TiV5W6 (Immm), (001) surface, 19.5 Å film by DFT-PBEsol -> calculated band gap 0.00 eV
ZrSn3Se8 (P2/m) by SOGGA (remark: doubtful: the gap is so narrow that the bands may be crossed or inverted) -> calculated band gap 0.08 eV
Ca3InGa, slab cut parallel to the (001) plane, ~8 Å slab cut parallel to the {110} planes of the tetragonal parent structure by HISS -> calculated band gap 0.00 eV
Hf2ZrPdNiCuAl3 (Pm) by HISS+SOC -> calculated band gap 0.00 eV
Ni3Sn2Sb (100) surface (Cmcm), 11.8 Å slab by HISS -> calculated band gap 0.00 eV
Cd2Hg4S3Se3 (Cm) by DFT-HSE06 -> calculated band gap 0.58 eV
WMoPt4 (P4/mmm), (110) surface, 3.9 Å film by HISS+SOC -> calculated band gap 0.00 eV
Sc4TaP5 (Immm) by DFT-r2SCAN -> calculated band gap 0.00 eV
La9Ga4 (001) surface (I4/m), 7.6 Å slab by HSE12s -> calculated band gap 0.00 eV
Ca2CuO2Cl2 (I4/mmm), (100) surface, 7.6 Å film by HSEsol -> calculated band gap 0.00 eV; vs measured: bulk Ca2CuO2Cl2 (I4/mmm): optical gap 2.04 eV (charge-transfer peak in steady-state reflectivity at room temperature)
Ba3Zn2Ge4 (C2/m), (110) surface, 8.2 Å film by DFT-HSE06 -> calculated band gap 0.00 eV
YCuSe2 (P2/m) by DFT-HSE06 -> calculated band gap 1.64 eV
CrGe2 (Pnma) by HSE12 -> calculated band gap 0.00 eV
Ni2AuSn (101) surface (I4/mmm), 8.8 Å slab by DFT-r2SCAN -> calculated band gap 0.00 eV
TcP3 (010) surface (Pnma), 6.1 Å slab by vdW-DF3-opt1 -> calculated band gap 0.00 eV
Ta2MoOs (Fm-3m) by LDA (VWN) -> calculated band gap 0.00 eV
Pd4Cu (Fmmm) by DFT-HSE06 -> calculated band gap 0.00 eV
Ca2RuRhO6 (C2/m), (110) surface, 11.9 Å film by DFT-r2SCAN (remark: doubtful) -> calculated band gap 0.00 eV
RhNiP (P4/nmm), (100) surface, 5.2 Å film by PBEsol+DMFT -> calculated band gap 0.00 eV
Ga3BP4 (Pmm2) by DFT-HSE06 -> calculated band gap 1.61 eV
Ta5TiIn2 (I4/mmm) by SG4 -> calculated band gap 0.00 eV
Ag3Hg2In3Te6Se2 (P1) by HISS -> calculated band gap 0.96 eV
CoPt2 (110) surface (I4/mmm), 5.7 Å slab by DFT-HSE06 -> calculated band gap 0.00 eV
Y2Pt6P (0001) surface (R-3m), 11.3 Å slab by r2SCAN+SOC -> calculated band gap 0.00 eV
YPtPdIn, slab cut parallel to the (110) plane, about 12 Å thick, with cadmium in place of the outermost indium by DFT-HSE06 -> calculated band gap 0.00 eV
InAl3P2As2 (R3m), (11-20) surface, 8.0 Å film by DFT-HSE06 -> calculated band gap 1.95 eV
Ta3Mo (010) surface (P21/m), 9.2 Å slab by DFT-r2SCAN -> calculated band gap 0.00 eV
V2CS2 (P-3m1), sheet, 1 layer by HSE06+D3(BJ) -> calculated band gap 0.00 eV
CuSbTe (Pnma), (001) surface, 9.0 Å film by HSEsol -> calculated band gap 0.00 eV
ScAl2Si2 (10-11) surface (P-3m1), 9.3 Å slab by SCAN+rVV10 -> calculated band gap 0.00 eV
Rh3CuZn2, slab cut parallel to the (010) plane, thickness ≈ 13 Å, indexed as {110} in the underlying cubic cell, Au substituted for the outermost Cu by DFT-r2SCAN -> calculated band gap 0.00 eV
IrGeSe (100) surface (P21), 11.2 Å slab by SCAN -> calculated band gap 0.00 eV